- alpha-nickel molybdate: r2SCAN meta-GGA a-axis length 9.559 Å, unit-cell edge length b 8.748 Å, cell length c 7.626 Å, conventional-cell β 114.0 deg [lab value: a = 9.566, b = 8.734, c = 7.649 Å (single crystal, 298 K, X-ray diffraction, on the paper's own axes)]
- Sr3Pt (P312), Y substituting for Sr, 1 in 18: r2SCAN meta-GGA a-axis length 7.403 Å, cell length c 7.057 Å, average distance from the impurity site to the 2 nearest atoms 2.743 Å, volume change per atom -1.723 %
- MgSc2SnO6 (No. 146), Zn at the Mg position (Zn_{Mg}), 1 of 4 replaced: r2SCAN meta-GGA a-axis length 5.297 Å, cell length c 14.22 Å, average distance from the impurity site to the 6 nearest atoms 2.161 Å, volume change per atom 0.219 %
- Sr3NBi (No. 221), P at the N position (P_{N}), 1 of 7 replaced: r2SCAN meta-GGA a-axis length 5.297 Å, average distance from the impurity site to the 6 nearest atoms 2.842 Å, volume change per atom 4.297 %
- In3Al2N5 (I-4m2): r2SCAN meta-GGA a-axis length 3.338 Å, cell length c 23.89 Å
- SiSSe (No. 65), Te at the Se position (Te_{Se}), 1 of 16 replaced: r2SCAN+D3(BJ) a-axis length 8.557 Å, unit-cell edge length b 9.980 Å, cell length c 3.522 Å, average distance from the impurity site to the 2 nearest atoms 2.489 Å, volume change per atom 1.289 %
- RbK5P2 (No. 156), Te at the P position (Te_{P}) (next to 8 K and 3 Rb), 1 of 6 replaced: r2SCAN meta-GGA a-axis length 5.779 Å, cell length c 10.43 Å, average distance from the impurity site to the 11 nearest atoms 3.708 Å, volume change per atom 5.220 %
- Co5Pt7 (No. 8): DFT (PBEsol) a-axis length 11.31 Å, unit-cell edge length b 3.761 Å, cell length c 8.415 Å
- CsCl-type MnPd, Cd at the Pd position (Cd_{Pd}), 1 of 16 replaced: r2SCAN meta-GGA (remark: not the ground state) a-axis length 3.122 Å, average distance from the impurity site to the 8 nearest atoms 2.761 Å, volume change per atom 1.001 %
- Ti3SiN2 (No. 194), Al at the Si position (Al_{Si}), 1 of 8 replaced: r2SCAN meta-GGA a-axis length 2.966 Å, cell length c 17.88 Å, average distance from the impurity site to the 12 nearest atoms 2.834 Å, volume change per atom 0.406 %
- CoAlF6 (R-3): r2SCAN meta-GGA a-axis length 4.925 Å, cell length c 12.88 Å
- ScFeCo2Sb2 (No. 31): r2SCAN meta-GGA a-axis length 4.205 Å, unit-cell edge length b 8.297 Å, cell length c 5.937 Å
- ThSb (Pm-3m): r2SCAN meta-GGA a-axis length 3.864 Å, density 10.18 g/cm³, average distance from each atom to its closest neighbor 3.347 Å, minimum distance between any two atoms 3.347 Å
- LaNi4Ge2 (I4/mcm), Gd substituting for La, 1 in 4: DFT (PBEsol) a-axis length 7.331 Å, cell length c 7.427 Å, average distance from the impurity site to the 8 nearest atoms 2.888 Å, volume change per atom -0.830 %
- Sr2Pd3AuGa4 (No. 115), Li at the Ga position (Li_{Ga}) (site 1 of 3), 1 of 16 replaced: r2SCAN meta-GGA a-axis length 4.491 Å, cell length c 10.10 Å, average distance from the impurity site to the 4 nearest atoms 2.672 Å, volume change per atom 0.189 %
- Ta5W4Pd (No. 123): r2SCAN meta-GGA a-axis length 3.244 Å, cell length c 15.96 Å, density 17.26 g/cm³, average distance from each atom to its closest neighbor 2.778 Å, minimum distance between any two atoms 2.740 Å
- Ir5Co9 (No. 156): DFT (PBEsol) a-axis length 2.615 Å, cell length c 28.36 Å
- HgZn5Se3Te3 (No. 156): r2SCAN meta-GGA a-axis length 4.218 Å, cell length c 20.80 Å
- Hf3Ir2CuAl3 (No. 157), Au at the Ir position (Au_{Ir}), 1 of 6 replaced: r2SCAN meta-GGA a-axis length 7.129 Å, cell length c 3.433 Å, average distance from the impurity site to the 9 nearest atoms 2.804 Å, volume change per atom 1.065 %
- Zr4Ag3 (No. 139): r2SCAN meta-GGA a-axis length 3.389 Å, cell length c 25.13 Å, density 7.924 g/cm³, average distance from each atom to its closest neighbor 2.944 Å, minimum distance between any two atoms 2.836 Å
- NbMoW6 (Pmmm): r2SCAN meta-GGA a-axis length 3.176 Å, unit-cell edge length b 4.511 Å, cell length c 8.980 Å, density 16.67 g/cm³, average distance from each atom to its closest neighbor 2.735 Å, mean interatomic distance between molybdenum and its 8 nearest neighbouring atoms 2.747 Å
- In6AlP7 (No. 160), Zn at the In position (Zn_{In}) (site 4 of 6), 5.56% Zn substitution: r2SCAN meta-GGA a-axis length 4.115 Å, cell length c 70.60 Å, average distance from the impurity site to the 4 nearest atoms 2.387 Å, volume change per atom -1.307 %
- Fe11Si5 (No. 221), Au at the Si position (Au_{Si}) (site 2 of 3), 1 of 10 replaced: r2SCAN meta-GGA (remark: doubtful: the cells may be in different spin or electronic states, so their differences needn't come from the stated change) a-axis length 5.656 Å, average distance from the impurity site to the 8 nearest atoms 2.581 Å, volume change per atom 6.606 %
- Cs5CuAs2 (No. 166): HSE06 hybrid DFT a-axis length 6.258 Å, cell length c 28.16 Å
- Mn2Ni2Co (No. 8): DFT (PBEsol) a-axis length 4.238 Å, unit-cell edge length b 2.446 Å, cell length c 10.13 Å, density 9.139 g/cm³, average distance from each atom to its closest neighbor 2.430 Å, mean interatomic distance between nickel and its 12 nearest neighbouring atoms 2.458 Å
- Sr3AlO4F (I4/mcm), Ge substituting for Al, 1 in 4: r2SCAN meta-GGA a-axis length 6.784 Å, cell length c 11.30 Å, average distance from the impurity site to the 4 nearest atoms 1.908 Å, volume change per atom 1.739 %
- ZrAu2Ga (No. 225), Cu at the Au position (Cu_{Au}), 1 of 16 replaced: r2SCAN meta-GGA a-axis length 6.599 Å, average distance from the impurity site to the 8 nearest atoms 2.821 Å, volume change per atom -0.937 %
- rubidium difluoroiodate (RbIO2F2) (No. 29): HSE06 hybrid DFT a-axis length 8.705 Å, unit-cell edge length b 6.213 Å, cell length c 8.784 Å [lab value: a = 8.567 Å (on the paper's own axes)]
- Ta2MoGa (No. 123): r2SCAN meta-GGA a-axis length 3.341 Å, cell length c 5.923 Å
- B20 nickel monosilicide: r2SCAN meta-GGA a-axis length 4.465 Å, density 6.475 g/cm³, average distance from each atom to its closest neighbor 2.333 Å, mean interatomic distance between silicon and its 7 nearest neighbouring atoms 2.392 Å [lab value: NiSi (Pnma): density = 5.927 g/cm³ (X-ray)]
- Hg3Se2Te (Pmm2): r2SCAN meta-GGA a-axis length 4.465 Å, unit-cell edge length b 13.41 Å, cell length c 6.308 Å
- Cs2Ni3S4 (No. 69): r2SCAN meta-GGA a-axis length 5.915 Å, unit-cell edge length b 10.04 Å, cell length c 14.87 Å, density 4.286 g/cm³, average distance from each atom to its closest neighbor 2.489 Å, minimum distance between any two atoms 2.201 Å [lab value: a = 5.934 Å (on the paper's own axes)]